First-principles data

trigonal NaBeSi<sub>2</sub>P (space group P3m1)
functional: r²SCAN
ε(0): 14.2

Na2BiCuBr6 (space group R3)
functional: r2SCAN+rVV10
ε(0): 7.7

tetragonal cadmium germanium nitride (space group P4<sub>1</sub>2<sub>1</sub>2)
functional: r²SCAN
ε(0): 11.9

chalcopyrite copper aluminum disulfide
functional: PBEsol
ε(0): 8.8
lab value: static permittivity 7

rhombohedral KNa<sub>3</sub>Mg<sub>4</sub>(BO<sub>3</sub>)<sub>4</sub> (space group R3)
functional: r²SCAN
ε(0): 6.3

monoclinic Li<sub>3</sub>TlCl<sub>6</sub> (space group C2/m)
functional: r2SCAN+rVV10
ε(0): 10.8

Rb4Sr2Sb2O (space group I4/mmm)
functional: r2SCAN+rVV10
ε(0): 30.3

hexagonal KTlTe<sub>2</sub> (space group P-6m2)
functional: r2SCAN+rVV10
ε(0): 10.8